Calculated properties

Compound; Space group; System; Method; Computed energy band gap [eV]; observed
Pd2GeBi; Cm, no. 8; -1% [100] uniaxial strain; PW91; 0.00; -
SnGeSi4O12; C2, no. 5; at a pressure of 4 GPa; PBE; 3.70; -
CrN; I4/mmm; -2.4% biaxial strain in the (001) plane; PBEsol; 0.00; -
Pt3SSe5; P3m1, no. 156; -; HSEsol; 0.00; -
3C-silicon carbide; F-43m, no. 216; -; PBE0@PBE; 2.89; band gap 2.36 eV (3C, 298 K)
Na3AlSiSe; Ima2; -; HSE06@PBE; 1.26; -
Zr4MoC5; R-3m, no. 166; +0.8% [0001] uniaxial strain; r²SCAN; 0.00; -
InAl2P3; P3m1, no. 156; -; HSE06; 1.95; -
ordered Mg0.5Zn0.5O; P3m1, no. 156; under uniaxial strain of +1.6% in the [0001] direction, other dimensions fixed; HSE06@PBE; 3.23; Mg0.5Zn0.5O (alloy): band gap 4.5 eV (film)
Na3Ca2Cl7; I4/mmm, no. 139; -; LDA; 3.38; -
potassium hexafluorogermanate; P-3m1, no. 164; +1.5% [0001] uniaxial strain; HSE06@PBE; 8.44; -
ordered Al0.75In0.25As; P-43m, no. 215; in the unit cell of InGa3As4; r2SCAN+D4; 1.91; -
TiMo; C2/m, no. 12; -; BLYP; 0.00; -
Cd4SSe2Te; P3m1, no. 156; (0001) biaxial strain, ε = +2%; HSE06; 0.78; -
Sr2TiSnO6; P4/mmm, no. 123; -; HSEsol; 3.29; -
ScAl3O6; R3, no. 146; -; PBE; 5.18; -
hafnium ditelluride; P-3m1, no. 164; -3% [1-100] uniaxial strain; r2SCAN+rVV10; 0.00; -
ordered Si0.5Ge0.5; P6_3mc, no. 186; -; HSE06@PBE; 1.08; Si0.5Ge0.5 (alloy, amorphous): optical gap 1.43 eV (film, hydrogenated a-Si,Ge:H, about 50 at.% Ge, magnetron sputtered, Tauc plot)
GaAl2PAs2; P3m1; +2% biaxial strain in the (0001) plane, other dimensions held; PBEsol; 1.11; -
HfWN2; P-6m2, no. 187; shear strain of +1.12% between the [0001] and [11-20] directions; LDA; 0.00; -
YInAl2N4; Pmmm, no. 47; at a pressure of 2.5 GPa; GLLB-SC; 2.49; -
BaMg2P2; P-3m1, no. 164; ε_biax = +2.25% in the (0001) plane, all other strains zero; HSE06@PBE; 1.83; -
scandium aluminate; R-3, no. 148; -; HSE06; 6.52; -
Cs4SnS4; P-43m, no. 215; ε_biax = +3.6% in the (001) plane, all other strains zero; PBE; 2.23; -
wurtzite gallium arsenide; -; -; GW (G0W0 from PBE); 0.84; GaAs (F-43m): band gap 1.43 eV (bulk)
ordered Mo0.5W0.5Te2; P-6m2, no. 187; -; HSEsol; 1.15; -
ordered Mo0.875W0.125; Im-3m, no. 229; under uniaxial strain of -3% in the [001] direction, other dimensions fixed; PBEsol; 0.00; -
ZrSiC2; Cm, no. 8; -; TPSS; 0.44; -
Bi2SeTe2; -; two-dimensional crystal; r²SCAN; 1.32; -
bismuth triiodide; -; two-dimensional crystal; HSE06; 3.30; -
kyanite (Al2SiO5); P-1, no. 2; -3% [001] uniaxial strain; HSE06@PBE; 7.91; unstrained Al2SiO5 (kyanite, P-1): band gap 9.4 eV (300 K, normal-incidence specular reflectance)
Zr2CSe MAX phase; -; -; r²SCAN; 0.00; band gap 0 eV (211 MAX phase, hexagonal, metallic, no gap)